Simulation summary

Crystal  Symmetry  Case  measured  Method  Remark  Result
Cu2GePbS4  #82  +1.2% biaxial strain in the (001) plane  -  DFT-r2SCAN  -  lattice parameter along the a axis 5.600 angstrom; c lattice constant 11.17 angstrom; mass density 5.073 g/cc; average nearest-neighbor distance 2.357 angstrom; shortest center-to-vertex distance in the Cu coordination polyhedron 2.318 angstrom; longest Cu–X distance (X = first-shell neighbor) 2.387 angstrom
Mn-Co-Pd compound Mn2CoPd  #123  +1% uniaxial strain along [001]  -  DFT-PBEsol  -  lattice parameter along the a axis 2.913 angstrom; c lattice constant 6.063 angstrom; mass density 8.884 g/cc; average nearest-neighbor distance 2.520 angstrom; shortest center-to-vertex distance in the Co coordination polyhedron 2.480 angstrom; longest Co–X distance (X = first-shell neighbor) 2.480 angstrom
hexagonal InNi2  #194  -  -  DFT-PBE  -  formation energy 0.0 eV per atom
TaRuN2 (tantalum ruthenium nitride)  #174  at 3 GPa  -  MACE-MPA-0 (machine-learned potential)  -  atomic volume 11 Å3/atom
B2 NiZr  -  -  -  PET-MAD-S 1.6 (machine-learned potential)  -  Voigt–Reuss–Hill shear modulus 17.97 GPa; VRH-averaged elastic modulus E 51.37 GPa; stiffness matrix element C11 156.5 GPa; stiffness matrix element C12 103.6 GPa; stiffness matrix element C44 13.81 GPa; Voigt-Reuss-Hill Poisson ratio ν_VRH 0.429
ordered Ge0.5Sn0.5S2  -  free-standing 2D crystal  -  DFT-r2SCAN  -  electron affinity (EA) 5.5 eV
O8SiTiZr2  #35  -  -  DFT-PBEsol  -  calculated lowest direct bandgap 2.159 eV
B3BaLiS6  #9  +2% biaxial strain in the (001) plane  -  DFT-PBE  doubtful  hole eff. mass (directional harmonic avg.) 1.779 m_e
ilmenite BiNaO3  #148  -  -  DFT-PBEsol  doubtful  hole eff. mass (directional harmonic avg.) 4.437 m_e
wurtzite MgO  #186  at 1.5 GPa  MgO (Fm-3m) at ambient pressure: volume 9.34 Å³/atom (diffraction)  DFT-PBEsol  -  atomic volume 11 Å3/atom
PbCuHfO4 (lead copper hafnium oxide)  #107  -  -  DFT-PBEsol  -  mass density 9.328 g/cc; average nearest-neighbor distance 2.067 angstrom; lattice parameter along the a axis 3.711 angstrom; c lattice constant 13.27 angstrom; ⟨d_NN⟩ (Pb site, 8-fold coordination) 2.826 angstrom
Sn2SSe  P21/m  -  -  DFT-HSE06  -  calculated energy gap 0.9 eV
ordered Zn0.875Hg0.125Se0.75Te0.25  #38  -  -  PET-OMAD-S (machine-learned potential)  -  atomic volume 24 Å3/atom
Ta2C (tantalum carbide)  #227  -  -  DFT-PBEsol  doubtful: the cell is unstable against strain in DFT  stiffness matrix element C11 201.9 GPa; stiffness matrix element C12 284.9 GPa; stiffness matrix element C44 41.02 GPa
PtAgCuAl  Pmmm  +1% biaxial strain in the (001) plane  -  DFT (LDA)  -  atomic volume 14 Å3/atom
NaYbS2 (sodium ytterbium sulfide)  #166  -1% uniaxial strain along [0001]  -  SevenNet-0+D3(BJ) (machine-learned potential)  doubtful: it relaxed to a cell whose proportions differ from the given one's by over 8%  strain energy 0.039 meV/atom; uniaxial normal stress (compression negative) -0.052 GPa